DFT results

## orthorhombic Ag8 Co1 S8 Sn3 Te4(010) surface (Fmm2, No. 42)
DFT (r2SCAN) results
surface energy per unit area: 0.29 J/m^2

## tetragonal Ag6 O8 S1 Sn1 (I4_1/amd, No. 141), neutral Ag-site vacancy (V_{Ag})
DFT (r2SCAN) results
net moment change per monovacancy (ΔM_vac): 0.00 μ_B

## monoclinic N2 Ti5 (C2/c, No. 15)
DFT (r2SCAN) results
bulk elastic modulus: 183 GPa

## orthorhombic Ag1 Ga1 S5 Zn3(150) surface (C222_1, No. 20)
DFT (r2SCAN) results
ionisation energy: 5.91 eV

## orthorhombic Cu1 Ni2 Y2 (Immm, No. 71)
DFT (r2SCAN) results
bulk elastic modulus: 99 GPa

## MnFe2Ga3 (P4/mmm)
DFT (r2SCAN) results
shear modulus of elasticity: 67 GPa
elastic modulus: 170 GPa

## orthorhombic Fe2 O5 Sr3 (Immm, No. 71)
DFT (r2SCAN) results
site magnetic moment (max.): 3.30 μ_B
Js: 0.00 T
magnetic energy difference ΔE = E_other − EFM (lowest-energy other order): -121 meV per magnetic atom
experimental value: ordered moment = 2.76 μB (for Fe, at 1.4 K, by neutron diffraction, on a powder)

## MgGeSb2 (I-42d)
r2SCAN+rVV10 results
E_f: -0.11 eV per atom

## orthorhombic B2 Hf1 Nb1 (Amm2, No. 38)
DFT (r2SCAN) results
volume per atom: 12.1 Å³/atom

## orthorhombic Rh1 Si1 Ti1 (Pnma, No. 62)
DFT (r2SCAN) results
magnetization M: 0.03 Bohr magnetons per atom

## triclinic Ge1 Li1 Sb1 Te3(10-2) surface (P1, No. 1)
r2SCAN+rVV10 results
surface energy per unit area: 0.35 J/m^2

## monoclinic Al1 Cu2 Ga1 S2 Se2 (C2, No. 5)
DFT (r2SCAN) results
E_f: -0.75 eV per atom